Computed values

| Formula | Space group | Case | Theory | Result | expt. |
|---|---|---|---|---|---|
| TiSiC2 | P3m1 | Nb dopant on a Ti site (site 2 of 3), 1/9 substitution | PBEsol | unit-cell parameter a 3.177 angstrom; length of lattice vector c 15.98 angstrom; average distance from the dopant site to its 4 nearest neighbors 2.023 angstrom; ΔV/V (per-atom volumes) 0.633 % | - |
| rutile TiO2 | - | F dopant on an O site, -1.2% biaxial strain in the (001) plane, 1/16 doping | PBEsol | unit-cell parameter a 4.539 angstrom; length of lattice vector c 2.985 angstrom; average distance from the dopant site to its 3 nearest neighbors 2.112 angstrom; ΔV/V (per-atom volumes) 0.603 % | - |
| TiOsP | P-62m | - | PBEsol | unit-cell parameter a 6.219 angstrom; length of lattice vector c 3.676 angstrom | a = 6.285, c = 3.625 Å (ordered Fe2P type) |
| In3P2As | I4/mmm | Zn dopant on an In site (next to 1 As and 5 P), 1/15 substitution | r2SCAN | unit-cell parameter a 3.922 angstrom; length of lattice vector c 16.68 angstrom; average distance from the dopant site to its 6 nearest neighbors 2.716 angstrom; ΔV/V (per-atom volumes) -0.587 % | - |
| Be2Ir4GaAl | R-3m | - | r2SCAN | unit-cell parameter a 4.118 angstrom; length of lattice vector c 20.19 angstrom | - |
| InGaSb2 | Cm | - | LDA | unit-cell parameter a 14.65 angstrom; b 4.422 angstrom; length of lattice vector c 12.55 angstrom; lattice parameter β (conventional cell) 115.2 deg | - |
| TaSi4C5 | P3m1 | - | PBEsol | unit-cell parameter a 3.129 angstrom; length of lattice vector c 13.11 angstrom | - |
| SrCu2Sb2 | Cmme | - | PBEsol | unit-cell parameter a 6.394 angstrom; b 6.411 angstrom; length of lattice vector c 10.66 angstrom | - |
| In5GaPAs5 | P3m1 | Ge dopant on an As site (site 2 of 5), 1/15 substitution | PBEsol | unit-cell parameter a 4.234 angstrom; length of lattice vector c 20.72 angstrom; average distance from the dopant site to its 4 nearest neighbors 2.583 angstrom; ΔV/V (per-atom volumes) -0.040 % | - |
| Ga5P2AsSb2 | R3m | Zn dopant on a Ga site (next to 1 As and 3 Sb), 20% Zn doping | PBEsol | unit-cell parameter a 3.985 angstrom; length of lattice vector c 51.02 angstrom; average distance from the dopant site to its 4 nearest neighbors 2.558 angstrom; ΔV/V (per-atom volumes) -2.057 % | - |
| Sc6FeSb2 | P-62m | - | PBEsol | unit-cell parameter a 7.564 angstrom; length of lattice vector c 3.837 angstrom | a = 7.587, c = 3.937 Å (diffraction) |
| GeSiN2O | Cm | S dopant on a N site (next to 1 Ge and 2 Si), 8.33% S doping | PBEsol | unit-cell parameter a 5.784 angstrom; b 9.210 angstrom; length of lattice vector c 5.038 angstrom; average distance from the dopant site to its 3 nearest neighbors 2.229 angstrom; ΔV/V (per-atom volumes) 3.748 % | - |
| Mg3MnTe4 | P-4m2 | Sb substituting for Mn, 1 in 4 | PBE | unit-cell parameter a 4.638 angstrom; length of lattice vector c 12.75 angstrom; average distance from the dopant site to its 4 nearest neighbors 3.040 angstrom; ΔV/V (per-atom volumes) 2.153 % | - |
| TiGeSi | C2/c | - | PBEsol | unit-cell parameter a 4.877 angstrom; b 8.368 angstrom; length of lattice vector c 4.952 angstrom; density 5.604 g/cc; average nearest-neighbour interatomic distance 2.565 angstrom; lattice parameter β (conventional cell) 119.4 deg | - |
| Na2Pt | Cmcm | Ag dopant on a Pt site, +1.5% biaxial strain in the (10-10) plane, 1/8 doping | PBE | unit-cell parameter a 5.014 angstrom; length of lattice vector c 6.226 angstrom; average distance from the dopant site to its 11 nearest neighbors 3.246 angstrom; ΔV/V (per-atom volumes) 0.862 % | - |
| CoNiIn2 | P4/mmm | - | PBEsol | unit-cell parameter a 3.109 angstrom; length of lattice vector c 6.113 angstrom; density 9.759 g/cc; average nearest-neighbour interatomic distance 2.675 angstrom; minimum interatomic distance 2.672 angstrom | - |
| BiSbTe3 | C2/m | As substituting for Te (next to 3 Sb), 1 in 18 | PBE+D3(BJ) | unit-cell parameter a 7.431 angstrom; b 4.289 angstrom; length of lattice vector c 20.10 angstrom; average distance from the dopant site to its 3 nearest neighbors 2.775 angstrom; ΔV/V (per-atom volumes) -1.963 % | - |
| LiC | Immm | Ga dopant on a C site, -1.5% biaxial strain in the (100) plane, 1/16 doping | PBE | unit-cell parameter a 3.739 angstrom; b 4.757 angstrom; length of lattice vector c 5.286 angstrom; mean distance between the dopant and the closest atom 1.822 angstrom; ΔV/V (per-atom volumes) 2.593 % | - |
| In3Ga2AlSb6 | P1 | Hg dopant on an In site (site 1 of 3), 1/6 substitution | PBEsol | unit-cell parameter a 4.449 angstrom; b 7.719 angstrom; length of lattice vector c 11.87 angstrom; average distance from the dopant site to its 4 nearest neighbors 2.766 angstrom; ΔV/V (per-atom volumes) -0.701 % | - |
| rock-salt MgS | - | - | r2SCAN | unit-cell parameter a 5.193 angstrom; density 2.674 g/cc; average nearest-neighbour interatomic distance 2.596 angstrom; minimum interatomic distance 2.596 angstrom | a = 5.2 Å (298 K, X-ray powder diffraction), density 2.66 g/cm³ (NaCl type) |
| ordered SnS1.25Se0.75 | Pm | - | PBE+D3(BJ) | unit-cell parameter a 6.458 angstrom; b 3.732 angstrom; length of lattice vector c 11.80 angstrom; density 5.091 g/cc; average nearest-neighbour interatomic distance 2.624 angstrom; lattice parameter β (conventional cell) 90.02 deg | - |
| LiScTe2 | R3m | - | PBEsol | unit-cell parameter a 4.582 angstrom; length of lattice vector c 21.37 angstrom; density 3.937 g/cc; average nearest-neighbour interatomic distance 2.705 angstrom; minimum interatomic distance 2.639 angstrom | - |
| A15 V3Co | - | - | PBEsol | unit-cell parameter a 4.590 angstrom | a = 4.681 Å (A15) |
| Zr5C2N3 | R-3m | - | PBE | unit-cell parameter a 3.284 angstrom; length of lattice vector c 40.20 angstrom | - |